Simulation summary

* body-centered cubic Ni: GGA-PBEsol average band velocity magnitude at E_F 2.476 10⁵ m/s, spin polarisation in the vicinity of the Fermi level -61.62 %, maximum atom-resolved spin moment 0.551 Bohr magnetons, total energy with respect to the face-centered cubic phase 100.7 meV atom⁻¹; vs lab value: Ni (Fm-3m): ordered moment 0.6 μB (for Ni, reduced to saturation at 0 K)
* PbHgTe2 in #38: rev-vdW-DF2 (remark: doubtful) average band velocity magnitude at E_F 4.165 10⁵ m/s
* MoPt3 in #221, +1.5% (001) biaxial strain: GGA-PBEsol (remark: doubtful) average band velocity magnitude at E_F 3.009 10⁵ m/s
* EuPd in #63: r²SCAN average band velocity magnitude at E_F 0.489 10⁵ m/s, spin polarisation in the vicinity of the Fermi level 95.86 %, maximum atom-resolved spin moment 6.477 Bohr magnetons
* Cu3Li in #221: GGA-PBEsol (remark: doubtful) average band velocity magnitude at E_F 7.654 10⁵ m/s
* L12 FePd3 in #221, under 5 GPa: r2SCAN-L (remark: doubtful) average band velocity magnitude at E_F 2.972 10⁵ m/s
* Nb3Al in #123: r2SCAN-L (remark: doubtful) average band velocity magnitude at E_F 3.331 10⁵ m/s
* PuAl2 in #191: GGA-PBEsol (remark: not the ground state) average band velocity magnitude at E_F 2.088 10⁵ m/s, spin polarisation in the vicinity of the Fermi level 62.31 %, Hill shear modulus 54.04 GPa, Young's modulus (Voigt–Reuss–Hill average) 128.0 GPa, C11 168.6 GPa, C12 39.24 GPa
* α-Co in #194, -1.6% [1-100] uniaxial strain: GGA-PBEsol (remark: doubtful) average band velocity magnitude at E_F 3.449 10⁵ m/s
* AgPd2Zn in Fm-3m: rMS-RPBEl (remark: doubtful) average band velocity magnitude at E_F 9.261 10⁵ m/s
* MgAu2Ga in Fm-3m, on the lattice of MgAu2Al: TM (remark: doubtful) average band velocity magnitude at E_F 11.59 10⁵ m/s
* BaZrN2 in R-3m, +1.6% biaxial strain in the (10-10) plane: TM average band velocity magnitude at E_F 2.715 10⁵ m/s
* hexagonal close-packed Ti, +2.25% [0001]/[11-20] shear strain: GGA-PBEsol average band velocity magnitude at E_F 2.561 10⁵ m/s, strain-induced change in total energy 1.152 meV atom⁻¹, shear stress 0.944 GPa
* L12 Pd3Au in Pm-3m: GGA-PBEsol average band velocity magnitude at E_F 2.842 10⁵ m/s
* Sr2CoGe in #160, constrained to the Sr2IrGe lattice: HSE (remark: doubtful) average band velocity magnitude at E_F 3.791 10⁵ m/s
* CuBiSb in #107, constrained to the CuInSb lattice: rVV10 (remark: doubtful) average band velocity magnitude at E_F 8.374 10⁵ m/s